- K3Rb3H4F2 in C2: HISS cell volume per atom 23.1 Å³/atom
- Mn3Co4Ge in Fmmm: PET-OMat-S (machine-learned potential) cell volume per atom 11.6 Å³/atom
- CsNiRhCl6 in P-31m: rev-vdW-DF2 cell volume per atom 28.3 Å³/atom
- Ca2RuZnO6 in I4/m: HSE06 hybrid DFT cell volume per atom 11.4 Å³/atom
- FePt2Ni in P4/mmm: DFT-LDA cell volume per atom 12.9 Å³/atom
- BaGe2 in P6/mmm: r2SCAN meta-GGA cell volume per atom 28.4 Å³/atom [expt.: BaGe2 (I41/amd): volume 27.93 Å³/atom (diffraction)]
- Cu3AsSe4 in Amm2: r2SCAN meta-GGA cell volume per atom 21.7 Å³/atom
- Hf3MoN3 in R3m, at p = 6 GPa: DFT (PBEsol) cell volume per atom 12.1 Å³/atom
- Sc2HfAs3 in I4/mmm: SCAN+rVV10 cell volume per atom 19.8 Å³/atom
- CrGeAl2 in I4/mmm, at p = 20 GPa: CHGNet 0.3.0 (machine-learned potential) cell volume per atom 12.7 Å³/atom
- nitronium nitrate (N2O5), at p = 1 GPa: MACE-MPA-0+D3(BJ) (machine-learned potential) cell volume per atom 12.0 Å³/atom [expt.: N2O5 (P63/mmc) at ambient pressure: volume 11.89 Å³/atom (diffraction)]
- RuB in Immm: optB88-vdW cell volume per atom 10.5 Å³/atom
- GdOH in R-3m, (0001) biaxial strain, ε = -1.5%: DFT (PBEsol) cell volume per atom 12.7 Å³/atom
- Pt5Au in Cmmm: PET-OMat-S (machine-learned potential) cell volume per atom 15.9 Å³/atom
- Sn3Ge3Se5Te in P4mm, (001) biaxial strain, ε = -0.8%: PET-OMat-S (machine-learned potential) cell volume per atom 26.2 Å³/atom
- H6VO3F3 in R3m: DFT (PBEsol) cell volume per atom 9.4 Å³/atom
- ordered Ge0.75Si0.25 in P2_1/m, (001) biaxial strain, ε = -2%: r2SCAN meta-GGA cell volume per atom 21.3 Å³/atom
- LaZn3Al in I4mm, at 8 GPa: r2SCAN meta-GGA cell volume per atom 18.1 Å³/atom
- SrIn2O4 in Ama2, (001) biaxial strain, ε = +0.75%: PET-OMAD-S+D3(BJ) (machine-learned potential) cell volume per atom 17.1 Å³/atom [expt.: unstrained SrIn2O4 (Pnma): volume 13.10 Å³/atom (diffraction)]
- La3ZrIr2Rh2 in P4mm: DFT (PBEsol) cell volume per atom 20.8 Å³/atom
- C2H7N3O2 in P-1, at p = 2 GPa: PET-OMAD-S+D3(BJ) (machine-learned potential) cell volume per atom 7.0 Å³/atom [expt.: C2H7N3O2 (P-1) at ambient pressure: volume 7.98 Å³/atom (293 K, diffraction)]
- ZrSi in Cmmm: DFT (PBEsol) cell volume per atom 17.5 Å³/atom [expt.: ZrSi (Cmcm): volume 17.49 Å³/atom (diffraction)]
- ordered Ba0.8Sr0.2O in I4/m: SCAN+rVV10 cell volume per atom 20.2 Å³/atom
- CaGe2P2 in R-3m, (0001) biaxial strain, ε = +1.6%: PET-MAD-S 1.6 (machine-learned potential) cell volume per atom 20.9 Å³/atom
- Hf2MoSiC4 in P3m1, P3m1-ordered, unlike-pair fraction 10%: r2SCAN meta-GGA cell volume per atom 13.7 Å³/atom
- TaTiMoPd in P4mm: EAM (force field) cell volume per atom 16.9 Å³/atom
- SbS in P6_3/mmc: r2SCAN meta-GGA cell volume per atom 22.6 Å³/atom
- Cs2MnF6 in P-3m1: PET-OMat-S (machine-learned potential) cell volume per atom 19.4 Å³/atom
- VSn3S7Se in P3m1: rVV10 cell volume per atom 22.7 Å³/atom
- gamma-TaNO, (100) biaxial strain, ε = -0.8%: MACE-MPA-0 (machine-learned potential) cell volume per atom 13.8 Å³/atom [expt.: unstrained TaNO (C2/m): volume 13.51 Å³/atom (diffraction)]
- HgCdSTe in R3m, (0001) biaxial strain, ε = -1%: Stillinger-Weber (force field) cell volume per atom 28.8 Å³/atom
- CoNi4Al5 in P3m1, (0001) biaxial strain, ε = -3.6%: DFT-LDA cell volume per atom 11.5 Å³/atom